- IrIn$_6$ (space group No. 123), -3% (110) biaxial strain: r2SCAN strain component in the direction normal to (110) 3.877 %
- Ni3Ge (space group P63/mmc), +2.4% uniaxial strain along [1-100], other dimensions held: PET-OMat-S (machine-learned potential) strain energy per atom 5.691 meV/atom, uniaxial normal stress (compression negative) 6.491 GPa
- B$_2$Ga$_2$Al$_3$As$_7$ (space group No. 160): r2SCAN density 4.481 g/cm³, ⟨d$_{NN}$⟩ 2.293 Å, a-axis length 3.842 Å, length of lattice vector c 66.66 Å, avg. NN distance at the B site (4 neighbors) 2.253 Å
- SrO2 (space group Cmcm), -3% uniaxial strain along [100]: PBEsol (remark: without LO-TO splitting) maximum zone-center phonon frequency (no LO-TO splitting) 897 1/cm; vs expt.: unstrained SrO2 (I4/mmm): highest zone-centre phonon 865 cm⁻¹ (powder, Raman)
- GeSeTe (space group No. 11): rVV10 average volume per atom 28.7 Å³ per atom
- Sr$_2$Ca$_2$P$_2$S (space group No. 139): PBEsol C44 -33.61 GPa
- α-Ga2O3 (space group R-3c), +4.5% uniaxial strain along [1-100]: RS-DDH calculated E$_{gap}$ 5.01 eV; vs expt.: unstrained Ga2O3 (α, corundum, R-3c): band gap 5.1 eV
- 4H-Ag (space group No. 194), uniaxial strain ∥ [11$\bar{2}$0]: +2.4%, transverse dimensions constant: GFN1-xTB (tight binding) frequency of the lowest Γ-point optical mode (negative values denote imaginary frequencies) 44.63 1/cm
- ordered Hg$_{0.25}$Mg$_{0.75}$O (space group No. 115): PBEsol formation energy per atom -2.01 eV per atom
- IBrCl$_2$ (space group No. 2): LDA (remark: without LO-TO splitting) maximum zone-center phonon frequency (no LO-TO splitting) 292 1/cm
- Co3Zn (space group P-6m2): HSE06 average DOS within approximately ±0.2 eV of the Fermi level 0.383 states/eV per atom, spin polarization near the Fermi level -41.50 %, highest spin magnetic moment among all atomic sites 2.192 μ_B
- ordered Mg$_{0.25}$Zn$_{0.75}$S (space group No. 115), same cell size and shape as MgCd$_3$S$_4$: HSE06 calculated E$_{gap}$ 2.70 eV; vs expt.: Mg0.25Zn0.75S (alloy, P63mc): band gap 3.95 eV (film, 300 K, optical transmission)
- Co$_4$AlIn$_2$Ge (space group No. 47), +4.5% (001) biaxial strain: PBEsol+SOC magnetic moment 0.24 μB per atom
- ScAgGaSn (space group No. 47): WC average DOS within approximately ±0.2 eV of the Fermi level 0.390 states/eV per atom, Fermi velocity averaged over the Fermi surface 7.068 10⁵ m/s
- InGeS$_3$ (space group No. 162): LDA directional harmonic mean hole mass ⟨1/m$_h$*⟩⁻¹ 0.596 mₑ
- Ba$_2$GaTaO$_6$ (space group No. 225): r2SCAN a-axis length 8.071 Å, density 7.850 g/cm³, ⟨d$_{NN}$⟩ 2.176 Å
- Rb$_4$Li$_2$BiSb (space group No. 38): PBEsol frequency of the lowest Γ-point optical mode (negative values denote imaginary frequencies) 42.63 1/cm
- MoP$_2$ (space group No. 12), +3% (001) biaxial strain: PBEsol average DOS within approximately ±0.2 eV of the Fermi level 0.300 states/eV per atom, strain energy per atom 27.85 meV/atom, average in-plane normal stress (+ tensile, − compressive) 9.695 GPa
- ordered TiPtGe$_{0.5}$Si$_{0.5}$ (space group No. 160), -2% (0001) biaxial strain: MACE-MPA-0 (machine-learned potential) average volume per atom 17.2 Å³ per atom
- Cu$_2$PbS$_2$Se (space group No. 44): rev-vdW-DF2 (remark: doubtful: it includes the strain energy of another functional's geometry) formation energy per atom -0.28 eV per atom
- Ta$_2$Co (space group No. 140), -1% (001) biaxial strain: PET-OMAD-S (machine-learned potential) average volume per atom 14.9 Å³ per atom; vs expt.: unstrained Ta2Co (I4/mcm): volume 15.49 Å³/atom (diffraction)
- TaRu$_4$Al$_3$ (space group No. 47): SevenNet-0 (machine-learned potential) frequency of the lowest Γ-point optical mode (negative values denote imaginary frequencies) 59.36 1/cm
- Mg$_2$TaN$_3$ (space group No. 15): r2SCAN directional harmonic mean hole mass ⟨1/m$_h$*⟩⁻¹ 0.615 mₑ
- AuNCO (space group No. 63): rev-vdW-DF2 effective mass of electrons 0.79 mₑ
- ordered Cd$_{0.4}$Hg$_{0.2}$Mg$_{0.4}$S (space group No. 160): PBEsol formation energy per atom -0.86 eV per atom
- BaLaCuS$_3$ (space group No. 63): r2SCAN formation energy per atom -2.01 eV per atom
- CaSiPAs (space group I212121): PET-MAD-S 1.6 (machine-learned potential) formation energy per atom -0.74 eV per atom
- K$_2$AcYSe$_4$ (space group No. 10): PBEsol static ε$_r$ 13.0
- Mg$_2$Hg$_4$S$_3$Se$_3$ (space group No. 10): PBEsol average DOS within approximately ±0.4 eV of the Fermi level 0.257 states/eV per atom
- FrTlInCl3 (space group Cmmm): PET-MAD-S 1.6 (machine-learned potential) average volume per atom 37.2 Å³ per atom
- ZrV$_2$C (space group No. 63), same cell size and shape as NbV$_2$C: PBEsol average DOS within approximately ±0.2 eV of the Fermi level 0.744 states/eV per atom
- B3 CaO: OFR2 formation energy per atom -2.80 eV per atom; vs expt.: CaO (Fm-3m): formation enthalpy -636 kJ/mol (298 K)